DFT results

Q: What does optB88-vdW give for AlB3N4 in Pmm2 (at 4 GPa)?
A: The m_e* is 0.69 m_e.

Task: estimate the GFN1-xTB (tight binding) result for AlB3As4 in Imm2, no. 44 (remark: doubtful: it relaxed to a cell whose proportions differ from the given one's by over 8%).
Answer: V/N 17 Å³/atom

Q: What does PBE give for C54 titanium disilicide in Fddd, no. 70 ((001) plane strained biaxially by +0.75%)?
A: The a-axis length is 4.838 Å, the cell length b is 8.324 Å, the cell length c is 8.547 Å, the theoretical density is 4.015 g/cc, the nearest-neighbor distance averaged over all atoms is 2.544 Å and the minimum distance from Ti to its nearest neighbors is 2.560 Å.
When TiSi2 (Fddd) is measured, a = 4.8, b = 8.27, c = 8.55 Å (quoted from Rosenkranz and Frommeyer, on the paper's own axes). When unstrained TiSi2 (Fddd) is measured, the density is 4.07 g/cm³.

Task: estimate the PBE result for LuSH in P4/nmm, no. 129.
Answer: Debye temperature Θ_D from the average sound velocity 371.9 K

Q: What does PET-OMAD-S (machine-learned potential) give for MoWO6 in P21, no. 4 (uniaxial strain ∥ [010]: -3%)?
A: The V/N is 14 Å³/atom.

Task: estimate the PBEsol result for Ti3Hf2N5 in R-3m, no. 166 (uniaxial strain ∥ [0001]: +0.8%).
Answer: a-axis length 3.059 Å, cell length c 37.67 Å, theoretical density 9.309 g/cc, nearest-neighbor distance averaged over all atoms 2.159 Å, minimum distance from Hf to its nearest neighbors 2.205 Å and maximum distance from Hf to its first-shell neighbors 2.224 Å

Q: What does PET-OMat-S (machine-learned potential) give for L12 triiron aluminide in Pm-3m, no. 221 (remark: without LO-TO splitting)?
A: The highest-frequency Γ mode without LO–TO splitting is 348 cm-1.

Task: estimate the PBEsol result for LiMnPO4 in Pnma (+3% uniaxial strain along [001]) (remark: not the ground state).
Answer: maximum distance from O to its first-shell neighbors 1.569 Å and average lateral strain -0.681 %

Q: What does r2SCAN+rVV10 give for indium monosulfide (InS) in C2/m, no. 12?
A: The computed band-gap energy is 1.1 eV.
Experimentally, InS (orthorhombic, Pnnm) has a band gap of 1.9 eV.

Q: What does SevenNet-l3i5 (machine-learned potential) give for Ti2S3Te in R-3m, no. 166?
A: The C44 is 24.67 GPa, the polycrystalline Poisson's ratio ν (Hill average) is 0.311, the longitudinal wave velocity of the polycrystalline aggregate is 4.173 km/s, the isotropic aggregate V_S is 2.186 km/s and the Debye temperature Θ_D from the average sound velocity is 261.2 K.

Q: What does HSE06@PBE give for ZnMg2Cl6 in C2/m, no. 12?
A: The computed band-gap energy is 6.1 eV.

Task: estimate the PBEsol result for SnGe2SiO8 in C2, no. 5 (ε_biax = +3% in the (100) plane, all other strains zero).
Answer: total energy per atom referenced to zero strain 2.277 meV atom⁻¹ and average in-plane normal stress (+ tensile, − compressive) 1.126 GPa